DFT results

At the GGA-PBEsol level, MgB2ZrO6 (R-3) (-2.25% biaxial strain in the (0001) plane) (remark: doubtful) shows an electron effective mass of 2.53 m_e.
According to HSE06@PBE, Ba2LaTaO6 (Pmm2) (at 8 GPa) has a calculated lowest direct band-gap energy E_dir of 3.673 eV.
In experiments on unstrained Se (P3221), the smallest direct gap is 1.95 eV (at an unstated temperature). According to revPBE+D3, trigonal Se (-2.25% uniaxial strain along [11-20]) has a calculated lowest direct band-gap energy E_dir of 0.524 eV.
According to GGA-PBE, BaCaTi2O6 (P4mm) has a V/N of 13.0 Å³/atom.
According to rVV10, α-SnO (P4/nmm) (-2% biaxial strain in the (001) plane) has a strain energy per atom of 7.532 meV atom⁻¹ and an average in-plane stress (σxx + σyy)/2 (tensile > 0) of -3.297 GPa.
In experiments on SrAg2Si2 (I4/mmm), a = 4.38, c = 10.48 Å and the density is 5.94 g/cm³ (ThCr2Si2 type, X-ray density, X-ray diffraction). According to GGA-PBEsol, SrAg2Si2 (I4/mmm) has a unit cell dimension a of 4.340 Å, a cell length c of 10.37 Å, a ρ of 6.112 g/cm³, an average nearest-neighbour interatomic distance of 2.629 Å, a shortest Sr–neighbor distance in the first coordination shell of 3.284 Å and a distance from Sr to its farthest first-shell neighbor of 3.381 Å.
At the rev-vdW-DF2 level, Al2SbCl (P-6m2) (on the lattice of Tl2SbCl) shows an electronic density of states near the Fermi level (within about 0.2 eV) of 0.276 states/eV per atom.
At the rev-vdW-DF2 level, a two-dimensional structure of PtSe (on the lattice of PtTe) shows a frequency of the lowest Γ-point optical mode (negative values denote imaginary frequencies) of 97.24 cm^-1.